Mg$_{2}$PdH$_{4}$ in I4/mmm
functional: HSE06
density of electronic states g(E) within roughly 0.2 eV on either side of the Fermi level: 0.087 states/eV per atom

MgBeC4 in Cmmm
functional: r2SCAN
theoretical band gap: 2.42 eV

RbKCa$_{2}$P$_{2}$ in P4mm
functional: PET-OMat-S (machine-learned potential)
lowest zone-centre optic mode frequency (negative when imaginary): 48.27 cm⁻¹

SnGeTe in P4/nmm
functional: MACE-MPA-0 (machine-learned potential)
bulk modulus B: 25 GPa

Sr2Hf3O8 in C2/m, at 4.5 GPa
functional: PBEsol
V/N: 14.4 Å³/atom

chalcopyrite CuInSe2 in I-42d
functional: revPBE0
theoretical E$_{g}$ (direct): 1.428 eV
experiment: band gap 1.0 eV

Ga$_{5}$N$_{3}$O$_{3}$ in Pmm2
functional: r2SCAN50
theoretical band gap: 6.47 eV

BaAu$_{2}$AlGe in F222
functional: PBEsol
density of electronic states g(E) within roughly 0.4 eV on either side of the Fermi level: 0.454 states/eV per atom
largest normal-mode wavenumber at the simulation cell's Brillouin-zone center: 232.0 cm⁻¹

SrGdZn$_{2}$Ga$_{2}$ in P-3m1
functional: HISS
theoretical band gap: 0.00 eV

Zr$_{8}$LiPdAg$_{2}$ in I4/mmm
functional: PBEsol
lowest zone-centre optic mode frequency (negative when imaginary): 54.77 cm⁻¹

Sc$_{2}$AlN$_{3}$ in Pmmn
functional: PBEsol
theoretical band gap: 0.34 eV

Tl$_{2}$SnPbTe$_{3}$ in Cm
functional: r2SCAN
Te-site bond distance averaged over the first neighbor shell: 3.222 Å

NiGaF$_{6}$ in R-3
functional: PBEsol+SOC
largest single-site spin moment (m$_{max}$): 0.815 Bohr magnetons
maximum absolute m$_{orb}$ over all atomic sites: 0.054 Bohr magnetons

NiAs-type aluminium arsenide in P6$_{3}$/mmc, (0001) in-plane biaxial strain of +2.4%
functional: optB88-vdW
remark: without LO-TO splitting
maximum zone-center phonon frequency (no LO-TO splitting): 385 cm⁻¹
experiment: unstrained AlAs (zinc blende, F-43m): highest zone-centre phonon 363 cm⁻¹ (Raman)

Ca$_{3}$Nb$_{2}$O$_{8}$ in C2/m
functional: HSE06
theoretical band gap: 5.97 eV

InGa$_{2}$Al$_{3}$As$_{6}$ in P3m1, at the lattice parameters of InGa$_{2}$Al$_{3}$P$_{6}$
functional: r2SCAN+D3(BJ)-ATM
remark: doubtful
relative permittivity ε$_{r}$ (electronic contribution, averaged over directions): 9.052
orientationally averaged refractive index in the long-wavelength limit: 3.009

TlInMo$_{2}$O$_{8}$ in P-3m1
functional: PBEsol
bulk modulus B: 36 GPa

MgY3C in Pm-3m
functional: PET-OMAD-S (machine-learned potential)
V/N: 23.8 Å³/atom

HgGa$_{4}$Bi$_{4}$Se in R3m
functional: r2SCAN
V/N: 31.6 Å³/atom

Pt$_{2}$Co$_{5}$NiGe$_{4}$ in Fmm2
functional: PBEsol
net spin moment: 0.33 Bohr magnetons per atom

HfGeTe in P4/nmm
functional: PET-OMAD-S (machine-learned potential)
bulk modulus B: 98 GPa

BaPtS in P6$_{3}$/mmc
functional: r2SCAN
density of electronic states g(E) within roughly 0.2 eV on either side of the Fermi level: 0.100 states/eV per atom

YNaOS in R-3m
functional: r2SCAN
heat of formation: -2.58 eV per atom

La4Pb3GeO4 in I4mm, on the lattice of La4SnPb3O4
functional: r2SCAN
lowest zone-centre optic mode frequency (negative when imaginary): 32.11 cm⁻¹